ordered In0.5Ga0.5N [Cm, no. 8] by PET-MAD-S 1.6 (machine-learned potential) -> formation energy -0.38 eV per atom
Cs3BrI2 [C2/m, no. 12] by TPSS -> CBM effective mass 0.30 mₑ
Pb2CuH6 [I4/mmm, no. 139] by PET-OMAD-S (machine-learned potential) (remark: doubtful: it relaxed to a cell whose proportions differ from the given one's by over 8%) -> elastic stiffness c44 32.48 GPa
WV3O8 [C2/m, no. 12] by MACE-MPA-0 (machine-learned potential) -> lowest zone-center optical phonon frequency (negative if imaginary) -314.4 cm^-1
ordered In0.5Ga0.5S, nanosheet, in the unit cell of InGaSe2 by PW91 (remark: doubtful) -> direction-averaged hole mass mh (harmonic mean) 2.364 mₑ
LiTi3Se6 [P-3m1, no. 164] by DFT-LDA (remark: doubtful: it includes the strain energy of another functional's geometry) -> formation energy -1.26 eV per atom
Ba2NbSnO6 [P4/mmm, no. 123], P = 12 GPa by rev-vdW-DF2 -> calculated band gap Eg 0.00 eV
BaCuP [P63/mmc, no. 194], +1% [0001] uniaxial strain by DFT-LDA -> unit-cell edge length a 4.078 angstrom, c-axis length 9.243 angstrom, theoretical density 5.784 g/cm^3, nearest-neighbor distance averaged over all atoms 2.669 angstrom, minimum first-shell distance around Ba 3.299 angstrom, longest Ba bond length in the first coordination shell 3.299 angstrom; vs measured: unstrained BaCuP (P63/mmc): a = 4.239 Å (X-ray diffraction)